DFT results

A freestanding sheet of tin selenide (SnSe2) (two layers, parallel, Se over a deeper Se) was studied in HSE06@PBE, where its electron affinity χ equals 5.08 eV.
Y3SiGeF [No. 115] (2 + 2 superlattice) was studied in PBE, where its computed E_gap equals 0.00 eV.
TiPtSiGe [Pm] (1 + 1 superlattice) was studied in optB88-vdW, where its density of electronic states g(E) within roughly 0.4 eV on either side of the Fermi level equals 0.461 states/eV per atom.
Pb4GeCSn2 [P-4m2] (1 + 1 superlattice) was studied in LDA, where its average volume per atom equals 28.7 Å³/atom.
Within LDA, a freestanding sheet of molybdenum selenide (MoSe2) (two layers, parallel, Se over Mo) (remark: doubtful) is found to have an E_vac − E_VBM of 5.14 eV.
Experimentally, InP (F-43m) has a volume of 25.27 Å³/atom (diffraction). wurtzite InP [P63mc] was studied in PBE, where its average volume per atom equals 26.4 Å³/atom.
InAlGaN2Sb [No. 8] (1 + 1 superlattice) was studied in PW91 (remark: doubtful: it includes the strain energy of another functional's geometry), where its heat of formation equals -0.27 eV/atom.
titanium zirconium nitride (TiZrN2) [No. 187] was studied in PBEsol, where its heat of formation equals -1.83 eV/atom.